Crystal; Space group; Method; Result; measured
Bi2O2Se; I4/mmm; HSE06; "cell length a 3.876 angstrom; lattice parameter c 12.24 angstrom; theoretical density 9.549 g/cm³; avg. NN distance rNN 2.504 angstrom; shortest center-to-vertex distance in the Se coordination polyhedron 3.282 angstrom; longest center-to-vertex distance in the Se coordination polyhedron 3.876 angstrom"; a = 3.88, c = 12.16 Å (tetragonal layered)
Ta4VFe5; P4/mmm; optB86b-vdW; magnetic moment per atom 0.5 Bohr magnetons per atom; -
Zr3Ir2RhAl3; P-62m; r²SCAN+SOC; ΔHf -1.0 eV per atom; -
Cd3Zn2S4Se; Imm2; r2SCAN; "cell length a 3.765 angstrom; unit-cell parameter b 5.407 angstrom; lattice parameter c 18.99 angstrom; theoretical density 5.801 g/cm³; avg. NN distance rNN 2.613 angstrom"; -